First-principles data

crystal  symmetry  case  method  result  experiment
In5GaP5As  Pmm2  -  r²SCAN  length of lattice vector a 4.140 angstrom; unit cell dimension b 4.140 angstrom; lattice constant c 17.65 angstrom; density 4.794 g/cm3; mean nearest-neighbor separation 2.525 angstrom  -
orthorhombic La3Cu  #62  -  r²SCAN  length of lattice vector a 7.147 angstrom; unit cell dimension b 10.48 angstrom; lattice constant c 6.722 angstrom; density 6.333 g/cm3; mean nearest-neighbor separation 2.984 angstrom; shortest Cu nearest-neighbor distance 2.971 angstrom  -
monoclinic Li2HgSiSSe3  #8  Cm atomic arrangement with 67% mixed pairs  HSE  length of lattice vector a 8.013 angstrom; unit cell dimension b 8.087 angstrom; lattice constant c 6.938 angstrom; density 4.595 g/cm3; mean nearest-neighbor separation 2.323 angstrom  -
NbMoS4  R3m  -  r2SCAN+D3(BJ)  length of lattice vector a 3.254 angstrom; lattice constant c 36.23 angstrom; density 4.756 g/cm3; mean nearest-neighbor separation 2.435 angstrom; shortest Mo nearest-neighbour distance 2.418 angstrom; maximum first-shell bond length around molybdenum 2.419 angstrom  -
rhombohedral RbSbTe2  #160  -  GGA-PBEsol  length of lattice vector a 4.446 angstrom; lattice constant c 25.55 angstrom; density 5.265 g/cm3; mean nearest-neighbor separation 3.211 angstrom  -
monoclinic CaOF  #12  -  HSE  length of lattice vector a 6.430 angstrom; unit cell dimension b 3.926 angstrom; lattice constant c 6.331 angstrom; density 3.150 g/cm3; mean nearest-neighbor separation 2.051 angstrom; lattice parameter β (conventional cell) 97.95 degrees  -
trigonal Sn3Si5C6Ge2  #156  -  r2SCAN+rVV10  length of lattice vector a 3.285 angstrom; lattice constant c 25.57 angstrom; density 4.962 g/cm3; mean nearest-neighbor separation 2.012 angstrom  -
Co2Pt  Cmcm  -  GGA-PBEsol  length of lattice vector a 7.854 angstrom; unit cell dimension b 4.454 angstrom; lattice constant c 4.146 angstrom; density 14.33 g/cm3; mean nearest-neighbor separation 2.518 angstrom; shortest Co nearest-neighbour distance 2.503 angstrom  -
monoclinic ZrTiTe4  #10  -  r2SCAN+D3(BJ)  length of lattice vector a 6.596 angstrom; unit cell dimension b 3.888 angstrom; lattice constant c 6.738 angstrom; density 6.242 g/cm3; mean nearest-neighbor separation 2.806 angstrom; lattice parameter β (conventional cell) 90.00 degrees  c = 6.55 Å (X-ray diffraction, on the paper's own axes)
monoclinic Rb4RuO4  #12  -  r²SCAN  length of lattice vector a 9.678 angstrom; unit cell dimension b 6.490 angstrom; lattice constant c 6.359 angstrom; density 4.394 g/cm3; mean nearest-neighbor separation 2.300 angstrom; lattice parameter β (conventional cell) 106.4 degrees  -
orthorhombic YMnC2  #63  spin spiral, turn angle 90°  GGA-PBEsol  length of lattice vector a 4.255 angstrom; unit cell dimension b 9.191 angstrom; lattice constant c 4.749 angstrom; density 6.003 g/cm3; mean nearest-neighbor separation 1.841 angstrom  -
C49 HfGe2  -  +2% strain applied along the [001] axis  r²SCAN  length of lattice vector a 3.760 angstrom; unit cell dimension b 14.92 angstrom; lattice constant c 3.818 angstrom; density 10.04 g/cm3; mean nearest-neighbor separation 2.684 angstrom; shortest Hf nearest-neighbour distance 2.768 angstrom  HfGe2 (Cmcm): a = 3.793 Å (polycrystal, powder X-ray diffraction, on the paper's own axes)
monoclinic InGa4P2N2Sb  #8  -  r²SCAN  length of lattice vector a 12.48 angstrom; unit cell dimension b 3.725 angstrom; lattice constant c 9.244 angstrom; density 5.404 g/cm3; mean nearest-neighbor separation 2.135 angstrom; lattice parameter β (conventional cell) 120.0 degrees  -
Ge10Sn3SiC2  Cm  +1.2% uniaxial strain along [010]  r²SCAN  length of lattice vector a 13.57 angstrom; unit cell dimension b 7.928 angstrom; lattice constant c 7.878 angstrom; density 5.436 g/cm3; mean nearest-neighbor separation 2.264 angstrom; shortest Si nearest-neighbour distance 2.026 angstrom  -
Ag2GaBSe4  Ama2  -  GGA-PBEsol  length of lattice vector a 8.084 angstrom; unit cell dimension b 8.155 angstrom; lattice constant c 10.57 angstrom; density 5.835 g/cm3; mean nearest-neighbor separation 2.239 angstrom  -
orthorhombic V4Pd  #69  8 GPa  r²SCAN  length of lattice vector a 3.056 angstrom; unit cell dimension b 4.228 angstrom; lattice constant c 20.23 angstrom; density 7.883 g/cm3; mean nearest-neighbor separation 2.495 angstrom; shortest V nearest-neighbour distance 2.467 angstrom  -